Zn₂TlRbF₆ (space group Fm3̄m) by HSEsol -> calculated least direct gap 6.09 eV, density 6.50 g/cm³, energy above competing phases -1 meV/atom
Hf₅Rb₄O₁₂ (space group P3̄m1) by HSEsol -> calculated least direct gap 5.19 eV, calculated band gap with spin-orbit coupling 5.19 eV, density 7.86 g/cm³, energy above competing phases -2 meV/atom
TiRa₂PoO₆ (space group Fm3̄m) by r2SCANh -> calculated least direct gap 3.23 eV, density 8.85 g/cm³, energy above competing phases 8 meV/atom
GaPO4 (space group P21/c) by GGA-PBE -> calculated least direct gap 2.48 eV [expt.: GaPO4 (P3121): band gap = 7.1 eV]
orthorhombic perovskite HfSrO₃ (space group Pnma) by HSE -> calculated least direct gap 5.87 eV, density 7.64 g/cm³, energy above competing phases -46 meV/atom [expt.: density = 7.6 g/cm³ (orthorhombic perovskite); HfSrO3 (Pnma): band gap = 6.1 eV (film, spectroscopic ellipsometry)]
Au2WSe4 (space group I-42m) by HSE06+D3 -> calculated least direct gap 1.61 eV, density 8.70 g/cm³, energy above competing phases 217 meV/atom
PtPbBr₆ (space group I4̄) by HSE -> calculated least direct gap 2.17 eV
Li₄BN₂I (space group I4₁/amd) by HSE -> calculated least direct gap 3.56 eV
PdRb₂H₄ (space group P4₂/mnm) by r²SCAN -> calculated least direct gap 3.31 eV
SnAu₂Cs₂S₄ (space group Fddd) by HSEsol -> calculated least direct gap 3.16 eV, calculated band gap with spin-orbit coupling 2.94 eV, density 5.57 g/cm³, energy above competing phases -25 meV/atom
Al₃In₅Be₄S₁₆ (space group P1̄) by r2SCANh -> calculated least direct gap 2.79 eV, density 3.77 g/cm³
Cs2TeS3 (space group Cc) by HSEsol -> calculated least direct gap 3.36 eV, density 3.51 g/cm³
TcTaTe₄ (space group Pc) by HSE -> calculated least direct gap 1.21 eV
CdSrI₄ (space group C2/m) by HSE -> calculated least direct gap 3.24 eV
SrI₂ (space group Pnma) by HSE -> calculated least direct gap 4.56 eV
RbNiO2 (space group Pna21) by r2SCANh -> calculated least direct gap 2.51 eV, density 4.55 g/cm³
Pt₂MgAgO₆ (space group Cmmm) by r²SCAN -> calculated least direct gap 0.65 eV
Si₂OF₆ (space group R3̄) by HSE -> calculated least direct gap 9.50 eV
Hg₂GeS₄ (space group I4̄) by r2SCAN+rVV10 -> calculated least direct gap 1.39 eV
BeEuSiO₄ (space group P6₃) by r²SCAN -> calculated least direct gap 0.60 eV
CuPbO₂Br (space group Cmcm) by r2SCANh -> calculated least direct gap 1.62 eV, density 6.67 g/cm³
MnMg₂H₇ (space group Imm2) by HSE -> calculated least direct gap 3.76 eV
Rb₂N₃Br (space group P4/mbm) by HSE -> calculated least direct gap 5.23 eV
NaCl (space group R3m) by DFT-LDA -> calculated least direct gap 4.69 eV [expt.: NaCl (Fm-3m): band gap = 9.1 eV]